crystal	space group	case	theory	remark	result	expt.
Zn2AuInSn2Te8	P-4	temperature: 600, bands: hse06, doping: 19	Boltzmann transport at a constant relaxation time (r²SCAN's bands fitted to HSE06's, with spin-orbit coupling)	-	Seebeck coefficient with 10¹⁹ electrons per cm³ at 600 K from the bands alone -376 μV/K; conductivity mass with 10¹⁹ electrons per cm³ at 600 K 0.46 mₑ; complexity factor with 10¹⁹ electrons per cm³ at 600 K 2.9; peak power factor with electrons at 600 K for 10 fs 23.6 μW/(cm K²); peak power factor with electrons at 600 K for 10 fs along the best axis 34.8 μW/(cm K²); ratio of the best axis's peak power factor with electrons at 600 K to the worst axis's at that doping 16.6	-
Li3Rh2Ge	P-3m1	-	DFT (r2SCAN)	-	density 6.26 g/cm³; energy above competing phases 77 meV/atom; cohesive energy 3.64 eV/atom; states at Fermi level 0.23 per eV per atom	-
Sr3SnI2	Fddd	-	strained cells' levels (r²SCAN, without spin-orbit coupling)	-	electrons' deformation potential 3.1 eV	-
SrBi4Si3O13	P6_3	-	DFT (r2SCAN)	-	shear modulus 48 GPa; Young's modulus 120 GPa	-
BaAs2O6	P-31m	temperature: 300	hybrid DFT (HSE06)	-	lattice thermal conductivity along c at 300 K by the Boltzmann equation in HSE06 5.15 W/(m K)	-
hexagonal BaTiO3	P6_3/mmc	-	DFT (r2SCAN)	-	theoretical least direct gap 2.24 eV	BaTiO3 (tetragonal, P4mm): smallest direct gap 3.13 eV (single crystal, 298 K, from k^2 extrapolation, optical absorption edge)
BaY3Te4	R-3m	-	r²SCAN+rVV10	-	formation energy -1.67 eV per atom	-
AgGaSe2	Pna2_1	temperature: 300	Boltzmann equation in PET-MAD, on a structure that the potential relaxed and DFT didn't	-	share of the lattice thermal conductivity that is tunnelling between modes at 300 K by the Boltzmann equation in a learned potential 18.95 %; share of the heat-carrying phonons' scattering that is by four-phonon collisions at 300 K by the Boltzmann equation in a learned potential 23.0 %; free path beyond which half of the heat is carried at 300 K by the Boltzmann equation in a learned potential 14.8 nm; lattice thermal conductivity along a at 300 K by the Boltzmann equation in a learned potential 0.58 W/(m K); lattice thermal conductivity along b at 300 K by the Boltzmann equation in a learned potential 0.67 W/(m K); lattice thermal conductivity along c at 300 K by the Boltzmann equation in a learned potential 0.68 W/(m K)	AgGaSe2 (I-42d): thermal conductivity 1.1 W/(m K) (single crystal, in the basal plane), thermal conductivity 1 W/(m K) (single crystal, along c)
LiCaTiTaO6	P4_2/n	-	r²SCAN with the gap of HSE06, with independent particles	-	film's extinction coefficient k at 365 nm 0.00; film's refractive index n at 365 nm 2.44	-
Ba3Ca2Ge2N6	C2/m	-	DFT (r2SCAN)	-	magnetic moment 0.00 μB per atom	-
RbNb6S8	P-6	-	DFT (r2SCAN)	-	formation energy -1.36 eV per atom	-
SrNi2Ge	R-3m	(11-26) surface, no spin	DFT (r2SCAN)	-	surface energy 1.16 J/m²	-
Cu2BN	R3m	-	DFT (r2SCAN)	-	shear modulus 52 GPa; Young's modulus 129 GPa	-
BiNb3SbTe5	Fmm2	-	r²SCAN+rVV10	-	formation energy -0.46 eV per atom	-
HgAl2SnP4	I-4	(110)-oriented surface	DFT (r2SCAN)	may be polar	surface energy 0.87 J/m²	-
MgSn4Te5	I4/m	temperature: 300	Boltzmann equation in r²SCAN+rVV10	-	mean width of the phonons, as a share of their frequency, at 300 K by the Boltzmann equation in r2SCAN 10.68 %	-
calcite LuBO3	-	-	Slack's formula on r²SCAN's elastic constants	-	lattice thermal conductivity at 300 K by Slack's formula 7.0 W/(m K)	-
K3AgAl4O8	P21/c	-	r²SCAN+rVV10	-	free path beyond which half of the heat is carried at 300 K by the Boltzmann equation in r2SCAN 1.8 nm; share of the heat-carrying phonons' scattering that is by four-phonon collisions at 300 K by the Boltzmann equation in r2SCAN 13.8 %	-
BeZn2SnP2Te2	P-4m2	-	r²SCAN+rVV10	-	volume 23.7 Å³ per atom	-
Sr3W2O3N4	Fmm2	-	rev-vdW-DF2	-	density 7.29 g/cm³; energy above competing phases 27 meV/atom	-
ErPd5As	P4/mmm	-	r²SCAN with the coupling to phonons	-	Sommerfeld coefficient γ in r2SCAN 4.94 mJ/(mol K²)	-
Si13C14P	R3	-	DFT (r2SCAN)	-	theoretical band gap 0.00 eV	-
B2O3	Aea2	-	hybrid DFT (HSE06)	-	formation energy -2.45 eV per atom	B2O3 (α, hexagonal, P3121): formation enthalpy -302 kcal/mol (298 K)
zircon-type LuVO4	I4_1/amd	-	r²SCAN+U	-	volume 12.8 Å³ per atom	volume 12.80 Å³/atom (298 K, diffraction)
HfGaSb	Fdd2	(111)-oriented surface	r²SCAN+rVV10	-	surface energy 1.33 J/m²	-
Tl2S5	P2_12_12_1	-	r²SCAN+rVV10	-	volume 25.7 Å³ per atom	volume 25.97 Å³/atom (diffraction)
Pd2ThS4	I41/a	gap: HSE06, wavelength: 248, period: 100, width: 30, height: 150	an index that was given by hand	with an index that was given by hand	wire-grid extinction ratio at 248 nm 53.7 dB; wire-grid transmittance at 248 nm 41 %; film's refractive index n at 248 nm 2.79; film's extinction coefficient k at 248 nm 1.67	-
TlBaLaSc2Se2S4	Cc	-	DFT (r2SCAN)	-	bulk modulus 49 GPa	-
ZrNb3O6	P6_322	-	DFT (r2SCAN)	-	density 6.43 g/cm³; energy above competing phases 139 meV/atom; cohesive energy 6.92 eV/atom; states at Fermi level 0.36 per eV per atom	-
MoBO3	R-3c	temperature: 300, mass of: Mo, mass: 27.0	Boltzmann equation in r²SCAN+U, with Mo's mass set to 27	without scattering by spins	mean lattice thermal conductivity at 300 K by the Boltzmann equation in r2SCAN+U, with one element's mass changed 49.82 W/(m K); lattice thermal conductivity in its best direction at 300 K by the Boltzmann equation in r2SCAN+U, with one element's mass changed 51.64 W/(m K); lattice thermal conductivity in its worst direction at 300 K by the Boltzmann equation in r2SCAN+U, with one element's mass changed 48.91 W/(m K); ratio of the best direction's lattice thermal conductivity to the worst's at 300 K by the Boltzmann equation in r2SCAN+U, with one element's mass changed 1.06; mean lattice thermal conductivity with one isotope of each element at 300 K by the Boltzmann equation in r2SCAN+U, with one element's mass changed 51.15 W/(m K); lattice thermal conductivity along a at 300 K by the Boltzmann equation in r2SCAN+U, with one element's mass changed 48.91 W/(m K)	-
monoclinic CuMnO2	-	-	r²SCAN+U	-	bulk modulus 129 GPa	bulk modulus 116 GPa (monoclinic distorted delafossite, powder, synchrotron XRD in diamond anvil cell)
Ti2Os4ZnSi	R-3m	-	DFT (r2SCAN)	-	volume 13.8 Å³ per atom	-